First-principles data

formula  symmetry  functional  result  experiment
high-temperature barium metasilicate  -  Boltzmann equation in r2SCAN  relative coherence contribution to the lattice thermal conductivity at 300 K (BTE, r2SCAN) 25.24 %; κL anisotropy (max/min) at 300 K from the r²SCAN phonon BTE 3.31; r2SCAN BTE phonon thermal conductivity κph in the direction of poorest heat conduction at 300 K 0.73 W m-1 K-1; mean relative phonon linewidth at 300 K (r2SCAN) 7.7 %; direction-averaged lattice contribution to the thermal conductivity at 300 K from Boltzmann transport theory at the r2SCAN level 1.32 W m-1 K-1  -
monoclinic Cd2Sn2AsP3  C2  Boltzmann equation in r2SCAN  relative coherence contribution to the lattice thermal conductivity at 300 K (BTE, r2SCAN) 0.40 %; κL anisotropy (max/min) at 300 K from the r²SCAN phonon BTE 1.16; r2SCAN BTE phonon thermal conductivity κph in the direction of poorest heat conduction at 300 K 11.93 W m-1 K-1; r2SCAN BTE mode-averaged phonon linewidth normalized by frequency at 300 K 0.88 %; directionally averaged lattice contribution to the thermal conductivity at 300 K (DFT, r2SCAN) 12.8 W m-1 K-1  -
monoclinic Cu2Al2TeS3  C2  Boltzmann equation in r2SCAN  relative coherence contribution to the lattice thermal conductivity at 300 K (BTE, r2SCAN) 2.06 %; κL anisotropy (max/min) at 300 K from the r²SCAN phonon BTE 1.27; r2SCAN BTE phonon thermal conductivity κph in the direction of poorest heat conduction at 300 K 5.01 W m-1 K-1; r2SCAN BTE mode-averaged phonon linewidth normalized by frequency at 300 K 3.20 %; directionally averaged lattice contribution to the thermal conductivity at 300 K (DFT, r2SCAN) 5.75 W m-1 K-1  -
cubic PtAsP  P213  Boltzmann equation in r2SCAN+rVV10  relative coherence contribution to the lattice thermal conductivity at 300 K (BTE, r2SCAN) 0.00 %; κL anisotropy (max/min) at 300 K from the r²SCAN phonon BTE 1.00; r2SCAN BTE phonon thermal conductivity κph in the direction of poorest heat conduction at 300 K 49.42 W m-1 K-1; r2SCAN BTE mode-averaged phonon linewidth normalized by frequency at 300 K 0.20 %; direction-averaged lattice thermal conductivity κL at 300 K from dispersion-corrected r2SCAN 49.42 W m-1 K-1  -
triclinic SiAsS  P-1  Boltzmann equation in r2SCAN+D4  relative coherence contribution to the lattice thermal conductivity at 300 K (BTE, r2SCAN) 0.66 %; direction-averaged lattice contribution to the thermal conductivity at 300 K from Boltzmann transport theory at the r2SCAN level 9.32 W m-1 K-1; mean fractional phonon linewidth ⟨Γ/ω⟩ at T = 300 K from vdW-corrected r²SCAN 0.9 %; r2SCAN BTE phonon thermal conductivity κph in the direction of poorest heat conduction at 300 K 1.29 W m-1 K-1; lattice thermal conductivity anisotropy κ_max/κ_min at 300 K (dispersion-corrected r2SCAN) 15.1  -
cubic GaAl3P4  P-43m  Boltzmann equation in r2SCAN  relative coherence contribution to the lattice thermal conductivity at 300 K (BTE, r2SCAN) 1.00 %; κL anisotropy (max/min) at 300 K from the r²SCAN phonon BTE 1.00; r2SCAN BTE phonon thermal conductivity κph in the direction of poorest heat conduction at 300 K 48.99 W m-1 K-1; r2SCAN BTE mode-averaged phonon linewidth normalized by frequency at 300 K 0.40 %; directionally averaged lattice contribution to the thermal conductivity at 300 K (DFT, r2SCAN) 48.99 W m-1 K-1  -
monoclinic Cd2Sn2SbP3  C2  Boltzmann equation in r2SCAN+rVV10  relative coherence contribution to the lattice thermal conductivity at 300 K (BTE, r2SCAN) 0.54 %; κL anisotropy (max/min) at 300 K from the r²SCAN phonon BTE 1.22; r2SCAN BTE phonon thermal conductivity κph in the direction of poorest heat conduction at 300 K 7.64 W m-1 K-1; r2SCAN BTE mode-averaged phonon linewidth normalized by frequency at 300 K 0.82 %; direction-averaged lattice contribution to the thermal conductivity at 300 K from Boltzmann transport theory at the r2SCAN level 8.42 W m-1 K-1; direction-averaged lattice thermal conductivity κL for 20 nm grains at 300 K from dispersion-corrected r2SCAN 1.72 W m-1 K-1  -
LuSnSbO6  P312  Boltzmann equation in r2SCAN  relative coherence contribution to the lattice thermal conductivity at 300 K (BTE, r2SCAN) 1.16 %; κL anisotropy (max/min) at 300 K from the r²SCAN phonon BTE 1.19; r2SCAN BTE phonon thermal conductivity κph in the direction of poorest heat conduction at 300 K 12.85 W m-1 K-1; r2SCAN BTE mode-averaged phonon linewidth normalized by frequency at 300 K 0.85 %; direction-averaged lattice contribution to the thermal conductivity at 300 K from Boltzmann transport theory at the r2SCAN level 14.51 W m-1 K-1  -
tetragonal BeCdSi2P4  I-4  Boltzmann equation in r2SCAN  relative coherence contribution to the lattice thermal conductivity at 300 K (BTE, r2SCAN) 0.34 %; κL anisotropy (max/min) at 300 K from the r²SCAN phonon BTE 1.05; r2SCAN BTE phonon thermal conductivity κph in the direction of poorest heat conduction at 300 K 19.56 W m-1 K-1; r2SCAN BTE mode-averaged phonon linewidth normalized by frequency at 300 K 0.43 %; directionally averaged lattice contribution to the thermal conductivity at 300 K (DFT, r2SCAN) 20.2 W m-1 K-1  -
rhombohedral HgIn4As4Se  R3m  Boltzmann equation in r2SCAN+rVV10  relative coherence contribution to the lattice thermal conductivity at 300 K (BTE, r2SCAN) 3.45 %; r2SCAN BTE mode-averaged phonon linewidth normalized by frequency at 300 K 2.48 %  -
zinc-blende cadmium monosulfide  F-43m  Boltzmann equation in r2SCAN+rVV10  relative coherence contribution to the lattice thermal conductivity at 300 K (BTE, r2SCAN) 1.00 %; κL anisotropy (max/min) at 300 K from the r²SCAN phonon BTE 1.00; r2SCAN BTE phonon thermal conductivity κph in the direction of poorest heat conduction at 300 K 12.69 W m-1 K-1; r2SCAN BTE mode-averaged phonon linewidth normalized by frequency at 300 K 0.90 %; direction-averaged lattice thermal conductivity κL at 300 K from dispersion-corrected r2SCAN 12.69 W m-1 K-1  CdS (P63mc): thermal conductivity = 16 W/(m K) (300 K)
hexagonal C3S  P63mc  Boltzmann equation in r2SCAN  relative coherence contribution to the lattice thermal conductivity at 300 K (BTE, r2SCAN) 11.49 %; r2SCAN anisotropy ratio (max/min) of the lattice thermal conductivity κL at 300 K 1.01; minimum over directions of the r2SCAN lattice thermal conductivity (LTC) at 300 K 3.54 W m-1 K-1; mean relative phonon linewidth at 300 K (r2SCAN) 2.5 %; direction-averaged lattice contribution to the thermal conductivity at 300 K from Boltzmann transport theory at the r2SCAN level 3.55 W m-1 K-1  -